DFT results

formula	space group	measured	method	remark	result
TaWB	Cmcm	-	r²SCAN	metallic, and in good metals electrons carry most of the heat	electronic thermal conductivity LσT at room temperature (Wiedemann–Franz) 55 W m-1 K-1; ratio of bulk to shear moduli (K/G) 1.59; longitudinal sound velocity vL 5.91 km s⁻¹; shear sound velocity 3.46 km s⁻¹; mean sound speed 3.83 km s⁻¹; characteristic Debye temperature Θ 488 K; minimum lattice thermal conductivity κ_min 1.3 W m-1 K-1
HgTeCl	C2/m	-	r²SCAN+rVV10	-	density-of-states mass md* for holes 0.78 m₀; effective density of states for holes at room temperature 1.7e+19 cm⁻³; energy separation between the two highest valence bands 0.88 eV
K2InSb	Pbcm	-	r²SCAN+rVV10	-	R at λ = 450 nm 41 %; R at λ = 550 nm 39 %; R at λ = 633 nm 35 %; R at λ = 650 nm 35 %
In2AlCrO6	R3	-	r²SCAN+U	-	effective density of states for holes at room temperature 2.7e+20 cm⁻³; separation of the two highest valence bands in the VBM spin channel 0.10 eV; absolute energy difference between the majority- and minority-spin VBMs 0.99 eV
Ta2NbPd	P4/mmm	-	r²SCAN	-	second-order elastic constant C11 272 GPa; second-order elastic constant C12 196 GPa; second-order elastic constant C13 153 GPa; second-order elastic constant C33 285 GPa; second-order elastic constant C44 66.2 GPa; second-order elastic constant C66 60.7 GPa
Cu2InAlSe4	I-42m	-	r²SCAN	-	electron DOS mass mde 0.10 m₀; effective density of states in the conduction band at room temperature 7.9e+17 cm⁻³; energy separation to the next conduction band 1.47 eV; hole effective mass 0.77 m₀; density-of-states mass md* for holes 1.6 m₀; effective density of states for holes at room temperature 5.2e+19 cm⁻³
HgZnS2	Pnma	-	r²SCAN+rVV10	-	E_form -0.53 eV atom⁻¹
Ni2Co3O8	P-1	-	r²SCAN+U	-	second-order elastic constant C44 107 GPa; second-order elastic constant C55 97.5 GPa; second-order elastic constant C66 78.4 GPa; second-order elastic constant C14 -1.1 GPa; second-order elastic constant C15 -16.5 GPa; second-order elastic constant C16 -20.2 GPa
V2MnFe	P4/mmm	-	r²SCAN	-	Js 0.21 T; spin polarisation P(EF) 49 %
Ra2CuScO4	P4/mmm	-	r²SCAN	-	average net Bader charge per Ra atom 1.54 e; average net Bader charge per Cu atom 0.40 e; average net Bader charge per Sc atom 2.07 e; average net Bader charge per O atom -1.39 e
Nb3Co4Ga2	P-3m1	-	r²SCAN	-	unscreened Drude plasma frequency ħω_p 2.15 eV; lowest principal unscreened plasma frequency 2.08 eV; lowest bulk plasmon energy 18.87 eV; total solar absorptance of an opaque surface 44 %; VLT (10 nm film) 13 %; spectral extent of optical hyperbolicity 0.00 eV
CaLa4Se5	I4/m	-	r²SCAN+rVV10	-	L* value 51; CIELAB a* -8; CIELAB yellow-blue coordinate b* 20; chroma (C*ab) 21
Ti4PN3	P63/mmc	-	r²SCAN	-	E_form -1.73 eV atom⁻¹
Y2Ni4GeSb3	P-4m2	-	r²SCAN	-	average atomic basin volume of yttrium from Bader analysis 16.1 Å^3; average atomic basin volume of nickel from Bader analysis 15.1 Å^3; average atomic basin volume of germanium from Bader analysis 18.6 Å^3; average atomic basin volume of antimony from Bader analysis 23.8 Å^3
Be3Mn4Si3O12Te	P-43n	-	r²SCAN+U	-	average atomic basin volume of beryllium from Bader analysis 1.4 Å^3; average atomic basin volume of manganese from Bader analysis 12.9 Å^3; average atomic basin volume of silicon from Bader analysis 2.8 Å^3; average atomic basin volume of oxygen from Bader analysis 15.7 Å^3; average atomic basin volume of tellurium from Bader analysis 47.5 Å^3
V2Mn4Ga3C3	C2/c	-	r²SCAN	-	zz component of the V electric-field-gradient tensor in its principal axis system 1.49 ×10²¹ V/m²; V quadrupolar asymmetry parameter ηQ 0.13; absolute value of eQV_zz/h at the vanadium nucleus 1.87 MHz; highest-frequency V NQR line 0.400 MHz
C12H36I4O6S6Zn	R-3	-	r²SCAN+rVV10	-	convex hull distance ΔE_hull 123 meV per atom; cohesive energy (E_coh) 3.71 eV atom⁻¹; mass density 2.32 g/cc; spin-orbit-corrected formation energy per atom -0.328 eV atom⁻¹
alpha-strontium metasilicate	C2/c	density 3.65 g/cm³ (monoclinic); SrSiO3 (Pm-3m): bulk modulus 211 GPa (diamond-anvil cell P-V data)	r²SCAN	-	shear modulus G 44.5 GPa; E-modulus 113 GPa; Poisson ratio 0.27; mass density 3.65 g/cc; bulk modulus B 78.2 GPa; universal elastic anisotropy index 0.39
CoRh5Ir4	P4/mmm	-	r²SCAN	-	Co spin moment magnitude (with SOC) 2.20 μB
Li2Nb4O11	C2/c	-	r²SCAN shifted to the HSE06 gap	-	long-wavelength refractive index 2.23; ε∞ 4.95; n at 589 nm 2.31; long-wavelength Δn 0.101; optical anisotropy Δn (589 nm) 0.118; νd 20
Tl2BaTe2	R-3m	-	r²SCAN + SOC	-	r2SCAN band gap with spin-orbit coupling 1.37 eV
YInTeO6	P312	-	r²SCAN shifted to the HSE06 gap	-	direct absorption edge (α = 1 μm⁻¹) 4.91 eV; calculated absorption onset relative to the band gap 0.28 eV; direct absorption edge (α = 10 μm⁻¹) 5.71 eV; optical absorption coefficient for vertical transitions at a wavelength of 589 nm 0.00 per μm; ideal solar cell efficiency for a 0.5 μm thick absorber with direct absorption only 0.0 %
Hf2Mn3Ge	R-3m	-	r²SCAN	-	D(EF) 0.72 per eV per atom
Li5MnBr8	Cmmm	-	r²SCAN+U	-	electron DOS mass mde 5.8 m₀; effective density of states in the conduction band at room temperature 3.5e+20 cm⁻³; energy separation to the next conduction band of the same spin 2.92 eV; hole effective mass 12 m₀; density-of-states mass md* for holes 9.6 m₀; effective density of states for holes at room temperature 7.5e+20 cm⁻³